Computed values

| formula | symmetry | case | measured | theory | result |
|---|---|---|---|---|---|
| MgGeO3 | P4mm | at 0.5 GPa | MgGeO3 (C2/c) at ambient pressure: volume 10.88 Å³/atom (293 K, diffraction) | revPBE+D3(BJ) | volume 11 Å^3/atom |
| In2AlN3 | P3m1 | - | - | SevenNet-l3i5+D3(BJ) (machine-learned potential) | Hill-averaged shear modulus GH 58.66 GPa; Young's modulus E in the Hill approximation 155.0 GPa; C11 243.2 GPa; C12 102.2 GPa; C13 82.25 GPa; C33 279.1 GPa |
| YTlBr4 | Cmmm | +1.5% [001] uniaxial strain | - | PBEsol | volume 38 Å^3/atom |
| CoNiSi | F-43m | - | - | PET-OMat-S (machine-learned potential) | lowest q = 0 optical phonon frequency ν_opt (minus sign if imaginary) 232.8 cm-1 |